Q: What does GGA-PBEsol give for InCu5Sn2 (Pmm2)?
A: The volume is 15.9 Å³/atom.

Task: estimate the r²SCAN result for ZrNbSi (P-62m).
Answer: volume 18.1 Å³/atom

Q: What does r²SCAN+rVV10 give for 6R-TaSe2 (R3m) (+0.5% biaxial strain in the (0001) plane)?
A: The volume is 22.2 Å³/atom.
When unstrained TaSe2 (P63/mmc) is measured, the volume is 21.75 Å³/atom (diffraction).

Q: What does r²SCAN+rVV10 give for SnBr2 (Pnma) (-1.5% [001] uniaxial strain)?
A: The volume is 31.1 Å³/atom.

Q: What does r²SCAN give for In2PAs (P4/mmm)?
A: The volume is 21.9 Å³/atom.

Task: estimate the PET-OMat-S (machine-learned potential) result for Ni4In3Sn3 (P2/c).
Answer: volume 18.6 Å³/atom

Q: What does MACE-MPA-0 (machine-learned potential) give for SrSnO3 (Imma) (+1.2% [010] uniaxial strain)?
A: The volume is 13.8 Å³/atom.
In the lab, unstrained SrSnO3 (Pnma) shows a volume of 13.07 Å³/atom (diffraction).

Task: estimate the HSE06 result for K2Ga2As3 (P21/c) (+0.75% [100] uniaxial strain).
Answer: volume 26.6 Å³/atom
In the lab, unstrained K2Ga2As3 (P21/c) shows a volume of 25.95 Å³/atom (diffraction).

Q: What does GGA-PBEsol give for MoCuAl2 (P4/mmm)?
A: The volume is 13.8 Å³/atom.

Task: estimate the LDA result for HfZr2TiO8 (C222) (biaxially strained by -1.5% in the (010) plane).
Answer: volume 13.0 Å³/atom

Q: What does HSE06 give for NaPb4Ta3O12 (Im-3m)?
A: The volume is 13.6 Å³/atom.

Task: estimate the GGA-PBEsol result for MoWCoNi2Si4 (C2) (pressurized to 12 GPa).
Answer: volume 13.0 Å³/atom

Task: estimate the vdW-DF2 result for CuSiBiS (R3m).
Answer: volume 26.5 Å³/atom

Task: estimate the r²SCAN result for Y3NbO7 (Cmcm).
Answer: volume 13.0 Å³/atom

Q: What does SevenNet-l3i5 (machine-learned potential) give for Mg7Se6Te (R3m)?
A: The volume is 28.0 Å³/atom.

Task: estimate the HSE06 result for Au6In5Bi (R32) (+1.5% [1-100] uniaxial strain).
Answer: volume 23.1 Å³/atom